formula, space group, case, experiment, method, calculated band gap [eV]
Na2ZnGeTe4, I-4, on the lattice of Na2ZnSnTe4, -, DFT (r2SCAN), 1.48
GeSn2Zn3O6, P4mm, on the lattice of CdSn2Zn3O6, -, hybrid DFT (HSE06), 2.42
HgZn3Se4, Fmm2, Amm2 order, -, DFT (r2SCAN), 1.07
C10H6Ga2F4N4, C2/m, -, -, HSE06+D3, 4.96
TaNbO5, Pm, -, -, GW (G0W0@PBE), 2.97
Nb9Ta, P4/mmm, -, -, DFT (PBEsol), 0.00
Al2AgAsSe2, I-4m2, -, -, WC, 0.80
WCdBa2O6, Fm-3m, on the lattice of Ba2MnWO6, -, hybrid DFT (HSE06), 3.91
RuRhP, F-43m, -, -, DFT (PBEsol), 0.00
AlScY2O6, R-3, -, -, B1WC, 5.85
Sb4GaAs5, I-4, -, -, hybrid DFT (HSE06), 0.33
TiZr3S8, R-3m, at 1 GPa, -, r2SCAN+D3(BJ), 0.61
platinum ditelluride (PtTe2), P63/mmc, -, "PtTe2 (1T monolayer, P-3m1): band gap = 0.51 eV (monolayer, film, scanning tunneling spectroscopy)", HSE06+D3(BJ), 0.00
Na3LiO4, Amm2, -, -, HSE12s, 4.58
Cs2Sr2STe2, C2/m, -, -, hybrid DFT (HSE06), 3.21
Cr5Ge3, I4/mcm, -, -, PBEsol+DMFT, 0.00
W4Zn3MgS16, C2, -, -, hybrid DFT (HSE06), 0.84
BiNa6K6Sb3, Cm, -, -, DFT (r2SCAN), 0.69
ZnAsP, P3m1, on the lattice of ZnSbP, -, hybrid DFT (HSE06), 0.00
NiSr2O2Cl2, I4/mmm, spins ferromagnetic, -, DFT (PBEsol), 0.00
CaAs4, P21/c, -, -, DFT-LDA, 0.35
magnesium boron nitride (Mg3BN3), P4/mmm, -, -, hybrid DFT (HSE06), 1.32
C15H10O2, P-1, at 3 GPa, -, MGGAC, 1.88
ZrCa2S2Se2, I4/mmm, at 2 GPa, -, DFT-LDA, 0.00